DFT results

1. Al3N2P (space group I-4m2, No. 119): GGA-PBEsol volume 13 Å³/atom
2. Ga4TeS3 (space group P3m1, No. 156), -0.75% biaxial strain parallel to (0001): r2SCAN+D3(BJ) volume 23 Å³/atom
3. Eu4CdSTe4 (space group R3m): PET-OMat-S (machine-learned potential) volume 32 Å³/atom
4. LuScCu2O2S2 (space group P4mm): MACE-MPA-0 (machine-learned potential) volume 14 Å³/atom
5. Li7TaO6 (space group R3), -1.2% uniaxial strain along [0001]: GGA-PBEsol volume 9 Å³/atom
6. Mo2RuNi (space group Pmmm, No. 47): MACE-MPA-0 (machine-learned potential) volume 14 Å³/atom
7. MgTl2SiSe4 (space group I-42m), +1% biaxial strain in the (001) plane: r²SCAN volume 27 Å³/atom
8. FeSi2 (space group P4_2/mnm, No. 136): PBE0 volume 14 Å³/atom [observed: FeSi2 (P4/mmm): volume = 12.88 Å³/atom (diffraction)]
9. ZrTi3Te8 (space group R-3m, No. 166), -0.5% [1-100] uniaxial strain: r2SCAN+D3(BJ) volume 29 Å³/atom
10. TiNi2 (space group Fd-3m, No. 227): SevenNet-0 (machine-learned potential) volume 13 Å³/atom
11. AlInO2 (space group I4mm, No. 107), -1% [110] uniaxial strain: GGA-PBEsol volume 15 Å³/atom
12. Au2AsPO8 (space group C2), +2.4% uniaxial strain along [010]: PET-OMat-S (machine-learned potential) (remark: doubtful: it relaxed to a cell whose proportions differ from the given one's by over 8%) volume 16 Å³/atom
13. Nb2Pd (space group C2/m, No. 12): GGA-PBEsol volume 16 Å³/atom
14. Ba2Mg3Zn (space group R-3m, No. 166): SevenNet-0 (machine-learned potential) volume 32 Å³/atom
15. Ca3MgO4 (space group Cmmm), -0.8% uniaxial strain along [001]: r²SCAN volume 13 Å³/atom
16. FeB (space group P-6m2): SCAN volume 8 Å³/atom [observed: FeB (Pnma): volume = 8.23 Å³/atom (300 K, diffraction)]
17. Pb2CdS3 (space group Immm): SevenNet-0 (machine-learned potential) volume 25 Å³/atom
18. Sn3InO (space group Pm-3m, No. 221), -1% biaxial strain parallel to (001): r²SCAN volume 23 Å³/atom
19. CrVO4-type InPO4 (space group Cmcm): r²SCAN volume 12 Å³/atom [observed: volume = 11.75 Å³/atom (diffraction)]
20. Cs2Na2Mg4SbAs3 (space group I4mm): r²SCAN volume 31 Å³/atom
21. Ge2Sn3 (space group R3m), +4.5% biaxial strain in the (0001) plane: r²SCAN volume 32 Å³/atom
22. Sr6SnPbNF (space group F-43m, No. 216): SevenNet-0 (machine-learned potential) volume 30 Å³/atom
23. SrAl2S4 (space group I422, No. 97), -0.8% biaxial strain parallel to (110): PBEsol+D3(BJ) volume 22 Å³/atom
24. α-TiNBr (space group Pmmn, No. 59): rev-vdW-DF2 volume 18 Å³/atom [observed: volume = 18.26 Å³/atom (diffraction)]